At the DFT (LDA) level, TiSiO4 (space group F-43m) shows a Poisson's ratio (Hill average) of 0.402, a longitudinal speed of sound in a polycrystal of 8.963 km/s, a transverse speed of sound in a polycrystal of 3.631 km/s and an elastic Debye temperature of 450.2 K.
When SrZrO3 (Pnma) is measured, the Poisson's ratio is 0.25. At the DFT (r2SCAN) level, cubic perovskite strontium zirconium trioxide shows a Poisson's ratio (Hill average) of 0.254, a longitudinal speed of sound in a polycrystal of 7.515 km/s, a transverse speed of sound in a polycrystal of 4.314 km/s and an elastic Debye temperature of 587.8 K.
According to DFT-PBE, CsCl-type ruthenium monosilicide has a Poisson's ratio (Hill average) of 0.316, a longitudinal speed of sound in a polycrystal of 6.849 km/s, a transverse speed of sound in a polycrystal of 3.549 km/s and an elastic Debye temperature of 507.5 K.
As measured, unstrained GaP (F-43m) has a longitudinal speed of sound of 6.32 km/s (298 K) and a transverse speed of sound of 3.75 km/s. As measured, unstrained GaP (zincblende, F-43m) has a Poisson's ratio of 0.307 and a Debye temperature of 445 K. At the DFT-PBEsol level, GaP (gallium monophosphide) (on the lattice of GaAs) shows a Poisson's ratio (Hill average) of 0.133, a longitudinal speed of sound in a polycrystal of 5.404 km/s, a transverse speed of sound in a polycrystal of 3.518 km/s and an elastic Debye temperature of 405.7 K.
According to DFT (r2SCAN), cubic Al1 Ge1 Na1 (space group F-43m) has a Poisson's ratio (Hill average) of 0.208, a longitudinal speed of sound in a polycrystal of 5.569 km/s, a transverse speed of sound in a polycrystal of 3.381 km/s and an elastic Debye temperature of 402.8 K.
Experiment gives MgTiO3 (R-3) a Debye temperature of 687 K (from elastic constants, from the density and sound velocities measured by Liebermann). Experiment gives MgTiO3 (ilmenite structure, R-3) a longitudinal speed of sound of 8.38 km/s (polycrystal) and a transverse speed of sound of 4.49 km/s (polycrystal). At the DFT-PBEsol level, cubic perovskite magnesium titanium trioxide shows a Poisson's ratio (Hill average) of 0.297, a longitudinal speed of sound in a polycrystal of 9.352 km/s, a transverse speed of sound in a polycrystal of 5.026 km/s and an elastic Debye temperature of 750.3 K.
Measurements on BP (F-43m) find a Poisson's ratio of 0.19, a Vickers hardness of 3500 kgf/mm² (microhardness) and a Debye temperature of 980 K (sphalerite, approximate). According to AM05, cubic boron monophosphide has a Poisson's ratio (Hill average) of 0.131, a Vickers hardness (empirical estimate) of 24.66 GPa, a longitudinal speed of sound in a polycrystal of 11.33 km/s, a transverse speed of sound in a polycrystal of 7.380 km/s and an elastic Debye temperature of 1065 K.
At the DFT-PBEsol level, KNbO3 (space group Pm-3m) shows a Poisson's ratio (Hill average) of 0.239, a longitudinal speed of sound in a polycrystal of 8.628 km/s, a transverse speed of sound in a polycrystal of 5.051 km/s and an elastic Debye temperature of 715.3 K.
Measurements on CdSe (P63mc) find a Poisson's ratio of 0.37, a longitudinal speed of sound of 3.86 km/s (single crystal, 300 K, piezoelectrically active mode), a transverse speed of sound of 1.59 km/s and a Debye temperature of 181 K. According to WC, CdSe (space group Fm-3m) has a Poisson's ratio (Hill average) of 0.321, a longitudinal speed of sound in a polycrystal of 4.128 km/s, a transverse speed of sound in a polycrystal of 2.119 km/s and an elastic Debye temperature of 251.4 K.
At the DFT-PBE level, cubic Al6 Mg4 O12 S1 (space group I-43m) shows a Poisson's ratio (Hill average) of 0.316, a longitudinal speed of sound in a polycrystal of 7.914 km/s, a transverse speed of sound in a polycrystal of 4.103 km/s and an elastic Debye temperature of 568.3 K.
According to DFT-PBE, MgBa2TeO6 (space group Fm-3m) has a Poisson's ratio (Hill average) of 0.241, a longitudinal speed of sound in a polycrystal of 5.737 km/s, a transverse speed of sound in a polycrystal of 3.353 km/s and an elastic Debye temperature of 461.1 K.
Experimentally, Ag (Fm-3m) has a Poisson's ratio of 0.367 (isotropic), a longitudinal speed of sound of 3704 m/s (isotropic, derived from tabulated elastic moduli), a transverse speed of sound of 1.59 km/s (polycrystal, 293 K) and a Debye temperature of 225 K (fcc, bulk value). At the DFT-PBE level, Ag (space group Fm-3m) shows a Poisson's ratio (Hill average) of 0.363, a longitudinal speed of sound in a polycrystal of 3.581 km/s, a transverse speed of sound in a polycrystal of 1.661 km/s and an elastic Debye temperature of 213.1 K.
Measurements on AgBr (Fm-3m) find a Poisson's ratio of 0.399 (rock salt, single crystal, 300 K, Hill average of measured single-crystal constants, ultrasonic pulse), a longitudinal speed of sound of 3.06 km/s (low temperature, LA phonon velocity near zone centre) and a Debye temperature of 145 K (single crystal). According to DFT (r2SCAN), rock-salt silver monobromide (space group Fm-3m) has a Poisson's ratio (Hill average) of 0.398, a longitudinal speed of sound in a polycrystal of 3.032 km/s, a transverse speed of sound in a polycrystal of 1.249 km/s and an elastic Debye temperature of 145.5 K.
According to DFT (r2SCAN), RbGeI3 (space group Pm-3m) has a Poisson's ratio (Hill average) of 0.253, a longitudinal speed of sound in a polycrystal of 2.909 km/s, a transverse speed of sound in a polycrystal of 1.672 km/s and an elastic Debye temperature of 159.4 K.
According to DFT-PBE, cubic strontium tin oxide has a Poisson's ratio (Hill average) of 0.244, a longitudinal speed of sound in a polycrystal of 6.528 km/s, a transverse speed of sound in a polycrystal of 3.800 km/s and an elastic Debye temperature of 522.0 K.
Experimentally, BN (cubic, F-43m) has a Poisson's ratio of 0.12. According to DFT (LDA), cubic BN (boron nitride) (space group Fm-3m) has a Poisson's ratio (Hill average) of 0.159.
At the BLYP level, cubic scandium(III) fluoride shows a Poisson's ratio (Hill average) of 0.324, a longitudinal speed of sound in a polycrystal of 7.545 km/s, a transverse speed of sound in a polycrystal of 3.850 km/s and an elastic Debye temperature of 499.5 K.
Measurements on unstrained GeO2 (amorphous) find a Poisson's ratio of 0.192, a longitudinal speed of sound of 3.61 km/s (290 K) and a transverse speed of sound of 2.21 km/s (290 K). Measurements on unstrained GeO2 (rutile, P42/mnm) find a Debye temperature of 773.3 K (293 K, from elastic constants, Hill average of single-crystal elastic constants, ultrasonic pulse). According to DFT (r2SCAN), pyrite-type germanium(IV) oxide (on the lattice of RuO2) has a Poisson's ratio (Hill average) of 0.226, a longitudinal speed of sound in a polycrystal of 7.360 km/s, a transverse speed of sound in a polycrystal of 4.379 km/s and an elastic Debye temperature of 683.1 K.
According to DFT (r2SCAN), cubic MgTe (magnesium telluride) (space group F-43m) has a Poisson's ratio (Hill average) of 0.338, a longitudinal speed of sound in a polycrystal of 3.862 km/s, a transverse speed of sound in a polycrystal of 1.913 km/s and an elastic Debye temperature of 197.7 K.
At the DFT (r2SCAN) level, skutterudite iridium triphosphide shows a Poisson's ratio (Hill average) of 0.218, a longitudinal speed of sound in a polycrystal of 6.969 km/s, a transverse speed of sound in a polycrystal of 4.187 km/s and an elastic Debye temperature of 544.2 K.
Measurements on BaZrO3 (Pm-3m) find a Poisson's ratio of 0.31 and a Debye temperature of 544 K (from elastic constants, ultrasonic pulse echo). At the DFT-PBE level, cubic barium zirconium oxide shows a Poisson's ratio (Hill average) of 0.243, a longitudinal speed of sound in a polycrystal of 6.726 km/s, a transverse speed of sound in a polycrystal of 3.917 km/s and an elastic Debye temperature of 522.3 K.
According to DFT-PBE, cubic Ag3 Ni1 (space group Pm-3m) has a Poisson's ratio (Hill average) of 0.377, a longitudinal speed of sound in a polycrystal of 3.896 km/s, a transverse speed of sound in a polycrystal of 1.732 km/s and an elastic Debye temperature of 230.2 K.
In the lab, unstrained PbS (rock salt, Fm-3m) shows a Poisson's ratio of 0.28 (ultrasonic sound velocity). According to rev-vdW-DF2, cubic PbS (lead monosulfide) (space group Fm-3m) (on the lattice of PbSe) has a Poisson's ratio (Hill average) of 0.206.
At the DFT-PBE level, rock-salt yttrium monoarsenide shows a Poisson's ratio (Hill average) of 0.226, a longitudinal speed of sound in a polycrystal of 5.223 km/s, a transverse speed of sound in a polycrystal of 3.107 km/s and an elastic Debye temperature of 351.5 K.